Calculated properties

## double perovskite Ba2MgTeO6
r²SCAN, from the elastic constants results
polycrystalline longitudinal sound velocity: 6.01 km/s
shear-wave speed in the polycrystal: 3.52 km/s
Debye characteristic temperature from elastic data: 485 K

## CuSbF6 (Fm-3m, #225)
r²SCAN, from the elastic constants results
polycrystalline longitudinal sound velocity: 4.69 km/s
shear-wave speed in the polycrystal: 2.08 km/s
Debye characteristic temperature from elastic data: 268 K

## Ba7La16Cu4CoPt4O40 (P1)
r²SCAN+U, from the elastic constants results
polycrystalline longitudinal sound velocity: 4.99 km/s
shear-wave speed in the polycrystal: 2.60 km/s
Debye characteristic temperature from elastic data: 345 K

## BaMn2O4 (P2_1/m, #11)
r²SCAN+rVV10, from the elastic constants results
polycrystalline longitudinal sound velocity: 5.42 km/s
shear-wave speed in the polycrystal: 2.76 km/s
Debye characteristic temperature from elastic data: 373 K

## LiCr2B6 (P6/mmm, #191)
r²SCAN, from the elastic constants results
polycrystalline longitudinal sound velocity: 10.48 km/s
shear-wave speed in the polycrystal: 6.96 km/s
Debye characteristic temperature from elastic data: 1125 K

## CaMg2Bi2 (P-3m1, #164)
r²SCAN+rVV10, from the elastic constants results
polycrystalline longitudinal sound velocity: 3.65 km/s
shear-wave speed in the polycrystal: 2.18 km/s
Debye characteristic temperature from elastic data: 232 K

## Sc3Cu4Si4 (Immm, #71)
r²SCAN+rVV10, from the elastic constants results
polycrystalline longitudinal sound velocity: 7.04 km/s
shear-wave speed in the polycrystal: 4.23 km/s
Debye characteristic temperature from elastic data: 566 K

## CdGaSbTe (Pmn2_1, #31)
r²SCAN+rVV10, from the elastic constants results
polycrystalline longitudinal sound velocity: 3.67 km/s
shear-wave speed in the polycrystal: 1.95 km/s
Debye characteristic temperature from elastic data: 204 K

## LaAl2Ge2 (P-3m1)
r²SCAN+rVV10, from the elastic constants results
polycrystalline longitudinal sound velocity: 5.04 km/s
shear-wave speed in the polycrystal: 2.80 km/s
Debye characteristic temperature from elastic data: 325 K
experiment: Debye temperature = 306 K (calorimetric, Cp/T against T² fit below about 8 K)